First-principles data

| compound | space group | functional | mean atomic volume [Å^3/atom] | observed |
|---|---|---|---|---|
| Cu2Sb-type MnAlGe | P4/nmm, tetragonal | DFT (PBEsol) | 14.4 | volume = 15.15 Å³/atom (diffraction) |
| CdO | P6₃/mmc, hexagonal | r²SCAN+rVV10 | 15.2 | CdO (Fm-3m): volume = 12.95 Å³/atom (diffraction) |
| BaPdSn₃ | I4mm, tetragonal | r2SCAN meta-GGA | 27.3 | - |
| GdV₃Te₆ | P1̄, triclinic | r²SCAN+rVV10 | 28.6 | - |
| W2Si | I4/mcm | r2SCAN meta-GGA | 14.4 | - |
| CsTiBr₄ | Cmcm, orthorhombic | r²SCAN+U+rVV10 | 34.4 | - |
| Li₇N₂Br | Amm2, orthorhombic | r²SCAN+rVV10 | 12.7 | - |
| CoFe2F6 | C2/m | r²SCAN+U | 11.8 | - |
| MnO(OH) | Pc, monoclinic | r2SCAN meta-GGA | 8.2 | MnO(OH) (Pnma): volume = 8.72 Å³/atom (diffraction) |
| TlMo₂F₇ | I4/mmm, tetragonal | r2SCAN meta-GGA | 13.9 | - |
| tetragonal KH₂PO₄ | - | r2SCAN meta-GGA | 11.9 | volume = 12.02 Å³/atom (diffraction) |
| LuCoSi | P6₃/mmc, hexagonal | r2SCAN meta-GGA | 16.1 | - |